{"compound": "SnSi4C5", "space_group": "No. 156", "method": "GGA-PBE", "formation energy [eV per atom]": 0.05}
{"compound": "GaS", "space_group": "P-6m2", "experiment": "GaS (P63/mmc): volume = 21.57 Å³/atom (diffraction)", "method": "r2SCAN+D3(BJ)", "volume [Å³ per atom]": 21.6}
{"compound": "rock-salt SrTe", "space_group": "Fm-3m", "system": "+2% uniaxial strain along [111], other dimensions held", "method": "GGA-PBE", "mean distance to the nearest neighbour [Å]": 3.384, "shortest distance from Sr to its first shell of neighbours [Å]": 3.384, "longest distance from Sr to its first shell of neighbours [Å]": 3.384}
{"compound": "Cu2NiCo", "space_group": "No. 25", "method": "EAM (force field)", "shear modulus (Hill average) [GPa]": 63.22, "Young's modulus (Hill average) [GPa]": 163.6, "Poisson's ratio (Hill average)": 0.294, "longitudinal speed of sound in a polycrystal [km/s]": 4.954, "transverse speed of sound in a polycrystal [km/s]": 2.675, "elastic Debye temperature [K]": 393.8}
{"compound": "GeZr2O6", "space_group": "No. 21", "system": "constrained to the GeTi2O6 lattice", "method": "r²SCAN", "calculated band gap [eV]": 4.87}
{"compound": "hexagonal InGaO3", "space_group": "P63/mmc", "system": "+0.5% uniaxial strain along [0001]", "method": "GGA-PBEsol", "static dielectric constant": 12.6}
{"compound": "ZrMoN2", "space_group": "P-6m2", "method": "WC", "volume [Å³ per atom]": 12.7}
{"compound": "CuW", "space_group": "No. 129", "method": "MACE-MPA-0 (machine-learned potential)", "energy relative to the CuPt type structure [meV/atom]": -80.80}